Computed values

hexagonal Ba3SrH6N2Se12 (P-6), under 8 GPa pressure
functional: DFT-PBE
volume: 19.7 Å³ per atom

MgZn7O8 (Cm), +1% uniaxial strain along [100]
functional: rigid-ion Morse (force field)
volume: 11.7 Å³ per atom

half-Heusler CePdBi
functional: DFT-PBEsol
volume: 25.5 Å³ per atom

Ba2ZrTiO6 (Fm-3m), at 20 GPa
functional: rigid-ion Morse (force field)
volume: 12.5 Å³ per atom

orthorhombic manganese selenate (Pnma)
functional: rev-vdW-DF2
remark: not the ground state
volume: 13.4 Å³ per atom
experimental value: volume = 13.39 Å³/atom (diffraction)

tetragonal Hf3CrC2N2 (P4mm)
functional: MACE-MPA-0 (machine-learned potential)
volume: 11.5 Å³ per atom

rhombohedral LaYAl2O6 (R32), ε_biax = -2% in the (10-10) plane
functional: DFT-PBEsol
volume: 10.2 Å³ per atom

orthorhombic Co2Cu2Al (Imm2)
functional: DFT-PBEsol
volume: 11.3 Å³ per atom

hexagonal ScInO3 (P63/mmc)
functional: CHGNet 0.3.0 (machine-learned potential)
volume: 13.2 Å³ per atom

orthorhombic Zr2GeSiSe8 (Pmmm)
functional: DFT-PBEsol
volume: 24.2 Å³ per atom

PdNiSi2 (P21/m), -1% biaxial strain in the (001) plane
functional: DFT-PBE
volume: 13.6 Å³ per atom

O3-NaScO2, ε_biax = -1.5% in the (0001) plane
functional: CHGNet 0.3.0 (machine-learned potential)
volume: 11.7 Å³ per atom
experimental value: unstrained NaScO2 (R-3m): volume = 11.77 Å³/atom (diffraction)

MgZnO2 (P4/mmm), -3% uniaxial strain along [110]
functional: DFT-PBEsol
volume: 9.5 Å³ per atom

tetragonal CsNa3V2F12 (P-4m2)
functional: PBE+U
volume: 16.0 Å³ per atom

alpha-NaH2N, +4.5% strain applied along the [001] axis
functional: DFT-PBEsol
volume: 11.5 Å³ per atom
experimental value: unstrained NaH2N (Fddd): volume = 11.79 Å³/atom (diffraction)

tetragonal CaRuO2Se (P4/mmm), under 15 GPa pressure
functional: DFT-PBE
volume: 14.5 Å³ per atom

monoclinic W4SeS7 (Cm), ε_biax = -3% in the (100) plane
functional: GFN1-xTB (tight binding)
remark: doubtful: it relaxed to a cell whose proportions differ from the given one's by over 8%
volume: 16.4 Å³ per atom

monoclinic PdNiGe2 (P21/m)
functional: PET-OMat-S (machine-learned potential)
volume: 15.2 Å³ per atom

AuAg2Sn3 (Fmm2), -2% uniaxial strain along [100]
functional: PET-OMAD-S (machine-learned potential)
volume: 21.1 Å³ per atom

WMoSSe3 (P3m1), -1.5% biaxial strain in the (0001) plane
functional: PET-MAD-S 1.6+D3(BJ) (machine-learned potential)
volume: 19.4 Å³ per atom

orthorhombic Ti2CuAl (Pmmm)
functional: DFT-PBEsol
volume: 14.7 Å³ per atom

tetragonal RuAl2 (I4/mmm), ε_biax = -1% in the (001) plane
functional: MACE-MPA-0 (machine-learned potential)
volume: 13.6 Å³ per atom

tetragonal Au2Cu2InSb (I4mm)
functional: DFT-r2SCAN
volume: 18.2 Å³ per atom

monoclinic zirconium molybdate (C2/c), ε_biax = +1.5% in the (010) plane
functional: vdW-DF-cx
volume: 13.2 Å³ per atom
experimental value: unstrained ZrMo2O8 (C2/c): volume = 13.00 Å³/atom (diffraction)